formula; space group; case; functional; result; lab value
fluorite-type NiSi2; -; isolated Zn solute atom; r²SCAN; "dilute heat of solution of Zn -0.67 eV; Zn solution enthalpy at saturation -0.44 eV; volume change per Zn solute atom -1.4 Å³; Zn–vacancy binding energy -0.51 eV"; -
triclinic ordered GaPSe3.875S0.125; P1; -; optB86b-vdW; mean atomic volume 27.4 A^3/atom; -
monoclinic SrZrSi2O7; P2_1/c; -; PBE0; magnetization M 0.00 μB/atom; -
monoclinic Rb2Ca2O3; P2_1/c; -; HSE06; "calculated smallest direct gap 3.92 eV; calculated band-gap energy (incl. SOC) 3.85 eV; crystallographic density Dx 3.41 g/cm3; E_hull (compound itself excluded from the hull) 45 meV/atom"; -
monoclinic ordered Mg0.25Zn0.75O; Cm; -; the study of doping limits (r2SCAN+rVV10, against HSE06's band edges); "n-type doping limit below the CBM -1.54 eV; p-type Fermi-level pinning energy above the valence-band maximum 0.11 eV"; -
monoclinic Ba2SnS4; P2_1/c; -; r2SCAN+rVV10; mean atomic volume 28.7 A^3/atom; Ba2SnS4 (Pna21): volume 29.54 Å³/atom (diffraction)
ZrTaSi; I4/mmm; -; PBEsol; mean atomic volume 17.7 A^3/atom; -
cubic Ru2FeSi; Fm-3m; -; r²SCAN; formation energy per atom -0.46 eV per atom; -